DFT results

In the lab, SSn (Pnma) shows a volume of 24.54 Å³/atom (diffraction). With PBEsol, we obtain for SSn [Pnma, no. 62] a volume of 23.4 Å³/atom.
With r2SCAN, we obtain for Cs2Pb2Cl3I3 [P-4m2] (remark: doubtful: it includes the strain energy of another functional's geometry) a formation energy of -1.49 eV/atom.
In the lab, MnO4Se (Pnma) shows a volume of 13.39 Å³/atom (diffraction). With SCAN, we obtain for MnO4Se [Cmcm, no. 63] (FM ordering) a volume of 13.0 Å³/atom.
With GW (G₀W₀@PBEsol), we obtain for CaZnO2 [R-3m] a calculated band gap of 4.46 eV.
With GW (G₀W₀@PBE), we obtain for LiPZn [F-43m, no. 216] (+2% biaxial strain parallel to (001), zero out-of-plane strain) a calculated smallest direct gap of 1.920 eV.
Calculations on NaBaHfBiO6 [P42/mmc] with r2SCAN (remark: doubtful) yield a hole mass (harmonic mean over directions) of 1.933 m_e.
Experimentally, O5Ta2 (Amm2) has a band gap of 4.0 eV (powder, diffuse reflectance). With PBE, we obtain for O5Ta2 [Cmmm, no. 65] (optimized from a Cmmm geometry) a calculated smallest direct gap of 2.835 eV.
With GW (G₀W₀@PBE), we obtain for Ca2NF [P-3m1] a calculated smallest direct gap of 2.435 eV.
Calculations on rock-salt HLi (-3.6% biaxial strain parallel to (111), zero out-of-plane strain) with PBE+D2 yield an energy relative to the unstrained cell of 10.54 meV/atom and a mean in-plane stress, positive in tension of -7.162 GPa.
Experimentally, Al3Ti (I4/mmm) has a formation enthalpy of -146.44 kJ/mol (298 K). With PBEsol, we obtain for Al3Ti [Pmm2, no. 25] a formation energy of -0.25 eV/atom.
Calculations on ordered Ge1.5Si1.5N4 [Pm, no. 6] with PBEsol+D3(BJ) yield a calculated smallest direct gap of 3.373 eV.
With PBEsol, we obtain for CoNi2Si6 [P-3m1, no. 164] (uniaxial strain ε = -2.4% along [0001]) a lattice constant a of 3.803 Å, a lattice constant c of 9.018 Å, a density of 5.070 g/cm³, a mean distance to the nearest neighbour of 2.270 Å, a shortest distance from Co to its first shell of neighbours of 2.230 Å and a longest distance from Co to its first shell of neighbours of 2.301 Å.